Calculated properties

Calculations on BaIrH₆ (R3̄m) with v2-sregTM yield a net magnetization of 0.12 μB per atom.
With PET-MAD-S 1.6 (machine-learned potential), we obtain for ScTlGeBr6 (P312) a single-crystal elastic constant C44 of 6.40 GPa, a ν_VRH of 0.338, a polycrystalline longitudinal sound velocity of 2.293 km s⁻¹, a polycrystalline transverse sound velocity of 1.134 km s⁻¹ and a Debye temperature from elastic constants of 115.6 K.
With r²SCAN+D3(BJ), we obtain for barium hexafluorosilicate (Fm3̄m) (under biaxial strain of +1.5% in the (001) plane) a mean atomic volume of 20.1 Å³ per atom. In the lab, unstrained BaSiF6 (R-3m) shows a volume of 13.08 Å³/atom (diffraction).
Calculations on ordered In₀.₅Ga₀.₂₅Al₀.₂₅P (Cm) (under biaxial strain of -2.4% in the (100) plane) with GFN1-xTB (tight binding) yield a mean atomic volume of 23.1 Å³ per atom.
With rVV10, we obtain for Sn₃SSe₅ (P3m1) an enthalpy of formation of -0.33 eV/atom.
With PET-OMAD-S+D3(BJ) (machine-learned potential), we obtain for indium monoselenide (R3̄m) a mean atomic volume of 27.5 Å³ per atom.
With HSE06 hybrid DFT, we obtain for ordered Hf₀.₅Zr₀.₅V₅ (C2/m) (+1.6% biaxial strain in (001), no Poisson relaxation) a calculated band gap E_g of 0.00 eV.
Calculations on Ca₃AsIBr₂ (P4/mmm) with TM yield an enthalpy of formation of -1.83 eV/atom.
With PET-OMat-S (machine-learned potential), we obtain for YTi2Ge2 (I4/mmm) a mean atomic volume of 19.3 Å³ per atom.
Calculations on AgBSe2 (C2/m) with DFT (PBEsol) yield a bulk elastic modulus of 49 GPa.
With MACE-MPA-0 (machine-learned potential), we obtain for Sc3Pd2Ag (P4/mmm) a mean atomic volume of 18.9 Å³ per atom.
Calculations on Na₂PtI₆ (R3̄) ([112̄0] axis strained by +3%, remaining dimensions unchanged) with rVV10 yield a lowest zone-center optical phonon frequency (negative if imaginary) of 34.93 cm^-1.
With MACE-MPA-0 (machine-learned potential), we obtain for LaScNi2Sn2 (P-3m1) (+1.5% shear strain between [11-20] and [0001]) a lowest zone-center optical phonon frequency (negative if imaginary) of 59.92 cm^-1.
Calculations on LaTiBiO₆ (P312) with DFT (PBEsol) yield a lowest zone-center optical phonon frequency (negative if imaginary) of 71.49 cm^-1, a relative permittivity ε_r (electronic contribution, averaged over directions) of 5.544 and an orientationally averaged refractive index in the long-wavelength limit of 2.355.
Calculations on AlB2-type magnesium diboride (+1.5% uniaxial strain parallel to [112̄0]) with r2SCAN meta-GGA yield a lowest zone-center optical phonon frequency (negative if imaginary) of 332.6 cm^-1.
With DFT (PBEsol), we obtain for ReMn₂Ga (Fm3̄m) an enthalpy of formation of -0.06 eV/atom.
Calculations on ordered YRh₂Al₀.₅Ga₁.₅ (Amm2) with r2SCAN meta-GGA yield an average nearest-neighbor distance around Al (CN = 5) of 2.434 Å.
Calculations on NaGaO2 (R-3m) with B3LYP yield a median optical transition energy of 9.547 eV.
With DFT (PBEsol), we obtain for B₇N₄As₃ (I4̄m2) a mean atomic volume of 8.8 Å³ per atom.
With HSE06 hybrid DFT, we obtain for YZn5 (P6/mmm) a N(E) within ~0.2 eV of E_F of 0.297 states/eV per atom.
Calculations on ZrMo₂Se₈ (C2/m) with HSE06+D3(BJ) yield a lowest zone-center optical phonon frequency (negative if imaginary) of -94.46 cm^-1.
With HSE06 hybrid DFT, we obtain for ilmenite-type zinc metagermanate (R3̄) a calculated band gap E_g of 4.43 eV.
With DFT (PBEsol), we obtain for Y₂Cu₃Al (Cm) a N(E) within ~0.2 eV of E_F of 0.647 states/eV per atom, an arithmetic mean of the Voigt and Reuss shear moduli of 27.79 GPa, a VRH Young's modulus of 75.58 GPa, a direction-averaged ω_p of 3.480 eV, a direction-averaged resistivity scaling figure of merit (ρ_0λ) of 15.93 10⁻¹⁶ Ω m² and a ν_VRH of 0.360.
Calculations on Ti₃O (R3̄c) with DFT (PBEsol) yield a mean atomic volume of 13.3 Å³ per atom. In experiments on Ti3O (P-31c), the volume is 13.72 Å³/atom (diffraction).